DFT results

HSE predicts that ordered Cs0.25Rb0.75SrSb (I4mm, no. 107) has a volume of 46.7 Å³/atom.
vdW-DF-C09 gives AgAu2 (Pnma, no. 62) a volume of 17.2 Å³/atom.
GGA-PBEsol predicts that MgCa4S5 (Immm, no. 71) has a volume of 21.4 Å³/atom.
GGA-PBEsol gives MoNbSi (P-62m, no. 189) a volume of 15.1 Å³/atom.
vdW-DF3-opt1 gives TaNbN (P21/m) a volume of 13.4 Å³/atom.
GGA-PBEsol gives Y8Ni4AlGa3 (I4/mmm) a volume of 20.4 Å³/atom.
GGA-PBEsol gives ReTl2Cl6 (Fm-3m, no. 225) (remark: not the ground state) a volume of 25.6 Å³/atom.
r²SCAN predicts that ordered Sr0.5Ca0.5Se1.5S0.5 (Aem2, no. 39) has a volume of 25.3 Å³/atom.
GGA-PBEsol predicts that GaHf2C (R-3m, no. 166) has a volume of 15.8 Å³/atom.
GGA-PBEsol gives SrCd2PbTe4 (P2/m) a volume of 30.8 Å³/atom.
PET-OMat-S (machine-learned potential) predicts that Tl2MgSiTe4 (I-42m, no. 121) has a volume of 33.0 Å³/atom.
GGA-PBEsol predicts that Mn4TiTe4 (I4/m, no. 87) (remark: doubtful) has a volume of 19.2 Å³/atom.
r²SCAN gives FeO (Fm-3m) a volume of 9.7 Å³/atom. As measured, FeO (Fm-3m) has a volume of 10.12 Å³/atom (298 K, diffraction).
GGA-PBEsol gives GaNi2V (P4/mmm, no. 123) a volume of 11.8 Å³/atom. As measured, GaNi2V (Fm-3m) has a volume of 12.23 Å³/atom (diffraction).
PET-OMat-S+D3(BJ) (machine-learned potential) predicts that Ga2Mg2S2Se3 (P-3m1, no. 164) has a volume of 22.0 Å³/atom.
r²SCAN predicts that SnIrLu (P-62m, no. 189) has a volume of 20.2 Å³/atom.
r²SCAN gives CaYPt4Sn2 (P-6m2) a volume of 20.3 Å³/atom.
HSE predicts that V2ZrCrN4 (Pmmm) has a volume of 10.0 Å³/atom.
PET-MAD-S 1.6 (machine-learned potential) gives ordered FrZn0.5Cd0.5Sb (Amm2, no. 38) a volume of 40.0 Å³/atom.
r²SCAN predicts that NaKRbSb (P-3m1, no. 164) has a volume of 39.5 Å³/atom.
PET-OMat-S (machine-learned potential) gives Cu2Co5V (I4/mmm, no. 139) a volume of 11.2 Å³/atom.
r²SCAN predicts that Ta3TiSi4 (Cmc21) has a volume of 15.0 Å³/atom.
GGA-PBEsol predicts that Ag2Pt (P-3m1, no. 164) has a volume of 15.9 Å³/atom.
r2SCAN+D3(BJ)+SOC predicts that ScGaIn6Al2N10 (C2) has a volume of 13.7 Å³/atom.
HSE predicts that Al6PAs5 (C2, no. 5) has a volume of 22.5 Å³/atom.
LDA predicts that ordered HgSe0.2Te0.8 (I-4, no. 82) has a volume of 31.5 Å³/atom.
r²SCAN predicts that HgCu2GeS2Se2 (Fmm2, no. 42) has a volume of 21.5 Å³/atom.
HSE gives ordered MgAl1.5Ga0.5Te4 (C2, no. 5) a volume of 32.7 Å³/atom.
CHGNet 0.3.0 (machine-learned potential) predicts that Ni2Ge3O8 (C2/m, no. 12) has a volume of 10.7 Å³/atom.
GGA-PBEsol predicts that Mo6NbTa5 (Immm, no. 71) has a volume of 16.3 Å³/atom.
r²SCAN predicts that SrCa2O3 (P-3m1) has a volume of 15.0 Å³/atom.
HSE gives ordered In0.5Ga0.5SeTe (P1, no. 1) a volume of 30.2 Å³/atom.